Simulation summary

According to MS2, NaSc(SeO₃)₂ in Pnma, #62 has a cell parameter a of 12.800 angstrom, a b-axis length of 5.494 angstrom and a c-axis lattice parameter of 8.172 angstrom. Experimentally, NaSc(SeO3)2 (Pnma) has a = 12.807, b = 5.465, c = 8.141 Å (298 K, diffraction, on the paper's own axes).

At the HSE06 level, BaSrTi₂O₆ in Fm-3m, #225 shows a cell parameter a of 7.875 angstrom.

At the r2SCAN+D3 level, tetragonal zircon BiVO₄ shows a cell parameter a of 7.276 angstrom and a c-axis lattice parameter of 6.432 angstrom. When it is measured, a = 7.303 Å (dreyerite, zircon type, single crystal, X-ray diffraction).

At the SCAN level, NiAs-type PtPb shows a cell parameter a of 4.304 angstrom and a c-axis lattice parameter of 5.455 angstrom. In experiments on it, a = 4.258, c = 5.467 Å (anti-NiAs type, 298 K).

At the r2SCAN+rVV10 level, MoF5 in C2/m shows a cell parameter a of 9.353 angstrom, a b-axis length of 14.065 angstrom, a c-axis lattice parameter of 4.920 angstrom and a lattice angle β of 98.83 deg. In the lab, it shows a = 9.65, b = 14.245, c = 5.31 Å (293 K, powder XRD, on the paper's own axes).

At the revPBE+D3 level, rhombohedral CsGeCl₃ in R3m, #160 shows a cell parameter a of 7.675 angstrom and a c-axis lattice parameter of 9.513 angstrom.

At the revPBE level, zinc-blende BeS shows a cell parameter a of 4.909 angstrom. Measurements on BeS (F-43m) find a = 4.85 Å (zincblende, 298 K).

At the r²SCAN level, Cd4As2I3 in Pa-3 shows a cell parameter a of 13.136 angstrom. Measurements on Cd4As2I3 (Pa-3) find a = 12.993 Å (diffraction).